Computed values

Crystal  Symmetry  Case  Functional  Remark  Result  experiment
Pt3In2  #194  under uniaxial strain of -1% in the [1-100] direction  DFT (r2SCAN)  -  unit cell dimension a 5.581 Å; c-axis lattice parameter 13.89 Å; mass per unit volume 14.35 g cm⁻³; mean distance to the closest neighbouring atom 2.747 Å; shortest In–X distance (X in the first shell) 2.734 Å; d_max from In to its first coordination shell 2.901 Å  unstrained Pt3In2 (hexagonal Pt3Tl2 type, P63/mmc): a = 5.576, c = 13.692 Å (300 K, x-ray powder diffraction)
Hf2ZrTiN4  #12  +3% biaxial (100) strain at constant perpendicular cell length  PET-MAD-S 1.6 (machine-learned potential)  -  energy relative to the unstrained structure 29.61 meV/atom; average in-plane stress (σxx + σyy)/2 (tensile > 0) 13.18 GPa  -
BaIr  #166  -  OFR2  -  mean atomic volume 36.5 Å³/atom  -
Cd2LaRh  Cmcm  +1% uniaxial strain along [010]  DFT (r2SCAN)  -  d_max from Rh to its first coordination shell 3.193 Å; mean transverse strain ε_trans -0.259 %  -
SrZn2Au2Al2  #166  -  DFT (PBEsol)  -  wavenumber of the lowest-lying optical phonon at the Brillouin zone centre (negative if imaginary) 32.62 cm^-1  -
sodium aluminum hexafluoride  #139  -  hybrid DFT (HSE06)  -  theoretical direct band gap 7.371 eV  -
HfTiNi2Si2  #38  -1.5% equibiaxial strain in (001)  SevenNet-l3i5 (machine-learned potential)  doubtful: it relaxed to a cell whose proportions differ from the given one's by over 8%  energy relative to the unstrained structure 3.873 meV/atom; average in-plane stress (σxx + σyy)/2 (tensile > 0) -2.908 GPa  -
Ga6TeSSe  #8  -  PET-OMat-S (machine-learned potential)  -  shear modulus (VRH average) 18.79 GPa; VRH Young's modulus 45.50 GPa; Poisson's ratio (Voigt–Reuss–Hill average) 0.210; longitudinal sound velocity vl (polycrystalline) 3.148 km s⁻¹; vt (polycrystal) 1.907 km s⁻¹; ΘD (elastic) 219.2 K  -
Ti2W2Co2NiPt  #65  +1% biaxial (001) strain at constant perpendicular cell length  SevenNet-0 (machine-learned potential)  -  energy relative to the unstrained structure 4.722 meV/atom; average in-plane stress (σxx + σyy)/2 (tensile > 0) 5.303 GPa  -
Y2Cu2O5  #84  -  hybrid DFT (HSE06)  -  theoretical Eg 0.00 eV  -
CdZrN2  #156  -  DFT (r2SCAN)  -  ΘD (elastic) 410.0 K  -
HgBeP  P63/mmc  on the lattice of NaBeP  DFT (PBEsol)  -  density of electronic states g(E) within roughly 0.2 eV on either side of the Fermi level 0.283 states/eV per atom  -
Mo3Au5  #65  at p = 6 GPa  PBEsol+DMFT  -  largest local d moment surviving at long times in the paramagnet 0.544 Bohr magnetons; largest unscreened (instantaneous) d-shell local moment 1.915 Bohr magnetons; effective mass enhancement 1.276  -
Sr3Y2Cu2O5Se2  #139  -  DFT (r2SCAN)  -  formation energy from the elements -2.56 eV per atom  -
Ti2PdNiSi4  Pm  -  optB88-vdW  -  density of electronic states g(E) within roughly 0.2 eV on either side of the Fermi level 0.597 states/eV per atom  -
SrFeN2  #64  +2.25% equibiaxial strain in (100)  r2SCAN+rVV10  -  theoretical Eg 0.00 eV  -
Hg7S2Te5  #160  -  DFT (PBEsol)  -  formation energy from the elements -0.12 eV per atom  -
C18H12N4  #2  at p = 1 GPa  HSE06+D3  doubtful  hole effective mass mh* harmonically averaged over directions 0.707 m₀  -
TiNiAgAl  F-43m  -  DFT (PBEsol)  -  formation energy from the elements -0.22 eV per atom  -
Y2AsBi  P4/mmm  -  DFT-LDA  -  density of electronic states g(E) within roughly 0.2 eV on either side of the Fermi level 0.119 states/eV per atom  -
CoPd5Ni6  #25  -  MACE-MPA-0 (machine-learned potential)  -  formation energy from the elements 0.07 eV per atom  -
TaTi3Si4C8  #160  at p = 6 GPa  DFT (r2SCAN)  -  relative change in volume ΔV/V0 -2.871 %  -
LiNbOsSn  #216  -  DFT (r2SCAN)  -  hole effective mass mh* harmonically averaged over directions 0.481 m₀; shear modulus (VRH average) 80.34 GPa; VRH Young's modulus 209.4 GPa; C11 253.2 GPa; C12 139.9 GPa  -
epsilon-cobalt metal  #213  -3.6% biaxial (001) strain at constant perpendicular cell length  DFT (r2SCAN)  -  density of electronic states g(E) within roughly 0.4 eV on either side of the Fermi level 0.834 states/eV per atom; electron spin polarization in an energy window around EF -70.07 %; maximum local spin moment 1.793 Bohr magnetons  unstrained Co (P63/mmc): ordered moment = 1.72 μB (for Co, 0 K, neutron diffraction)
Zr4TaC5  #87  -  PET-OMat-S (machine-learned potential)  without LO-TO splitting  ω_max(Γ) 597 cm^-1  -
Rb3RhO4  I4/mmm  -3% uniaxial strain along [100], other dimensions held  v2-sregTM  -  density of electronic states g(E) within roughly 0.2 eV on either side of the Fermi level 0.332 states/eV per atom; electron spin polarization in an energy window around EF 99.56 %; maximum local spin moment 0.913 Bohr magnetons  -
Ga2Se2Te  #109  -  MS-PBEl  doubtful  effective mass of electrons 0.19 m₀  -
Ba3La6CoCu2  #162  P-31m-type order, 33% pairs of dissimilar atoms  HSEsol  doubtful: it includes the strain energy of another functional's geometry  E_rel (reference: P-31m ordering, 67% unlike pairs) 9.221 meV/atom  -
Nb4Mo  R-3m  -  hybrid DFT (HSE06)  -  mean atomic volume 17.3 Å³/atom  -
Mn2RuAuSb2  #115  under uniaxial strain of +2% in the [110] direction  PET-OMat-S (machine-learned potential)  -  energy relative to the unstrained structure 1.624 meV/atom; applied uniaxial stress (σ > 0 for tension) 1.279 GPa  -
RuF2I2  #65  -  hybrid DFT (HSE06)  not the ground state  maximum local spin moment 1.345 Bohr magnetons  -
UCoGa  #189  -  DFT (r2SCAN)  doubtful  density of electronic states g(E) within roughly 0.2 eV on either side of the Fermi level 0.706 states/eV per atom; electron spin polarization in an energy window around EF 8.45 %; maximum local spin moment 1.810 Bohr magnetons  -